Computed values

We ran r2SCAN+D3(BJ) on monoclinic Al3Se2Te (C2/m) (lattice fixed to that of Ga3TeSe2) and found that its computed minimum vertical band gap is 2.041 eV. When rhombohedral CdPb4S2Se3 (R-3m) (lattice fixed to that of Pb4MgS2Se3) is calculated with MS-PBEl, the computed minimum vertical band gap is 0.619 eV. When rhombohedral Bi2O6SnZr (R3) ([0001], [1-100] shear strain component = +4.5%) is calculated with r2SCAN+rVV10, the computed minimum vertical band gap is 2.356 eV. Measurements on Kr (solid, Fm-3m) at ambient pressure find a band gap of 11.6 eV (single crystal). When cubic Kr (Im-3m) (at 3 GPa) is calculated with HISS, the computed minimum vertical band gap is 9.541 eV. When tetragonal Br2I2Rb2Sn (I4/mmm) (lattice fixed to that of Rb2GeBr2I2) is calculated with HSEsol, the computed minimum vertical band gap is 0.905 eV and the hole effective mass (harmonic mean over directions) is 0.082 m₀. We ran HSE06 on trigonal AsCaMg2Sb (P3m1) and found that its computed minimum vertical band gap is 1.698 eV. We ran HSE06 on Mg2Cd3Se3Te2 (R3m) (-4.5% biaxial strain in the (10-10) plane, other dimensions held) and found that its computed minimum vertical band gap is 1.222 eV. We ran HSE06 on trigonal AlAs2Ga2P (P3m1) (at 3 GPa) and found that its computed minimum vertical band gap is 2.103 eV. We ran rev-vdW-DF2 on cubic GeH4 (I-43m) and found that its computed minimum vertical band gap is 6.062 eV. We ran PBEsol on monoclinic Ca4GeS6Sn (C2/m) and found that its computed minimum vertical band gap is 1.520 eV. When Cu2Se4SnZn (I-4) is measured, the band gap is 1.0 eV (kesterite, approximate value). We ran r2SCAN on kesterite-type Cu2Se4SnZn (remark: doubtful: the gap is so narrow that the bands may be crossed or inverted) and found that its computed minimum vertical band gap is 0.084 eV. When InTaO4 (Cmcm) is calculated with HSE06, the computed minimum vertical band gap is 5.023 eV, the G_Hill is 38.59 GPa, the Young's modulus (Voigt–Reuss–Hill average) is 99.16 GPa, the polycrystalline Poisson's ratio ν (Hill average) is 0.285, the polycrystalline longitudinal elastic wave velocity v_l is 4.389 km s⁻¹ and the transverse elastic wave velocity in the polycrystal is 2.408 km s⁻¹. We ran DD-PBE0 on monoclinic Al2Mg3P4 (C2/c) (at 6 GPa) and found that its computed minimum vertical band gap is 1.934 eV and its median photon energy hν for optical transitions is 5.208 eV. We ran r2SCAN+D3(BJ) on Cd2Hg2Te3S (P1) (-3% uniaxial strain along [001], other dimensions held) and found that its computed minimum vertical band gap is 0.332 eV. We ran mBJ on orthorhombic HgPb3Se2Te2 (Amm2) and found that its computed minimum vertical band gap is 0.764 eV. We ran HSE06 on trigonal HfPtS8Sn2 (P3m1) (+3.6% (0001) biaxial strain, out-of-plane dimension fixed) and found that its computed minimum vertical band gap is 2.089 eV and its median photon energy hν for optical transitions is 5.241 eV. We ran HLE17 on hexagonal Bi2O9Si3 (P63/m) and found that its computed minimum vertical band gap is 4.526 eV. Experiment gives unstrained HfO2 (phase not stated) a smallest direct gap of 5.9 eV. When OI-HfO2 ([001], [010] shear strain component = +1.5%) is calculated with HSE06, the computed minimum vertical band gap is 6.179 eV. When monoclinic C9H4ClN3S2 (P21/c) is calculated with HSE06+D3, the computed minimum vertical band gap is 2.572 eV. We ran LDA on monoclinic CdSe3Te2Zn4 (Cm) (+0.8% biaxial strain parallel to (001)) and found that its computed minimum vertical band gap is 0.499 eV. We ran DD-r2SCANH on tetragonal Br2Cl2MgRb2 (I4/mmm) and found that its computed minimum vertical band gap is 7.604 eV. When triclinic HgPb3S4 (P1) is calculated with r2SCAN, the computed minimum vertical band gap is 1.053 eV. Measurements on MgTe4Zn3 (alloy, F-43m) find a band gap of 2.4 eV (UV-vis-NIR transmittance). When trigonal MgTe4Zn3 (P3m1) is calculated with vdW-DF-cx, the computed minimum vertical band gap is 1.317 eV. When orthorhombic GeSeTe3Ti (Cmc21) is calculated with LDA, the computed minimum vertical band gap is 0.323 eV.